Relaxed structures from a DFT study of Sn on Sr's site in SrTiO3 (Pm-3m)

They can include metastable forms and reference structures, such as a clean host or a free molecule. Learned potentials proposed many of the starting structures, and made any amorphous part.

A periodic cell (O36SnSr11Ti12, charge +1, atomic moments summing to 0.8 μB), relaxed in r2SCAN with forces of up to 0.13 eV/Å left:
60
Lattice="3.9067 7.8133 3.9067 3.9067 3.9067 -7.8133 -3.9067 7.8133 -3.9067" pbc="T T T"
Ti 1.898 9.797 -9.784
O 0.032 9.647 -9.554
O 1.916 11.742 -9.576
Sr -0.022 11.715 -7.861
O 1.84 6.075 -7.794
O 2.111 9.652 -7.793
O 1.885 13.799 -7.792
O 2.196 3.932 -6.116
O -1.732 7.839 -5.981
O 0.023 9.913 -5.975
Ti 1.971 5.869 -5.925
O 3.943 6.063 -5.907
Ti 1.91 9.752 -5.896
O 2.079 11.734 -5.945
Ti 1.91 13.647 -5.915
Ti 5.823 13.709 -5.89
O 3.941 13.76 -5.94
Ti -1.967 9.722 -5.844
O 0.008 13.573 -5.772
O 1.878 15.652 -5.765
O 0.021 5.728 -5.732
O 1.851 7.832 -5.708
O 3.934 9.666 -5.711
O 5.809 11.727 -5.586
Sn 7.491 11.418 -4.223
O 1.827 2.107 -3.894
O 2.057 5.719 -3.914
O -2.195 6.085 -3.885
Sr -0.036 7.802 -3.928
Sr 3.874 7.786 -3.911
O -1.761 9.719 -3.881
O 6.133 9.715 -3.896
O 1.861 9.897 -3.886
Sr -0.013 11.702 -3.949
Sr 3.855 11.717 -3.924
O 2.026 13.586 -3.882
Sr 3.894 15.622 -3.922
O -1.79 3.914 -2.085
O 0.006 5.974 -2.092
O 2.072 7.822 -2.058
O 3.953 9.906 -2.075
Ti 1.906 5.828 -2.021
Ti -2.001 9.72 -2.006
Ti 1.908 9.75 -1.988
O -1.776 11.749 -2.03
Ti 1.982 13.67 -1.999
O 0.012 13.949 -2.011
Ti 5.839 9.741 -1.928
O 1.827 3.906 -1.834
O 0.036 9.683 -1.818
O 1.849 11.761 -1.804
O 0.03 1.699 -1.729
Sr 3.893 7.8 -0.064
Sr -0.027 3.86 -0.048
O 1.852 5.991 0.013
Sr -0.032 7.808 -0.034
O 2.099 9.635 0.038
Sr -0.013 11.679 -0.016
Sr 3.884 11.71 -0.026
Ti 1.872 5.777 1.869
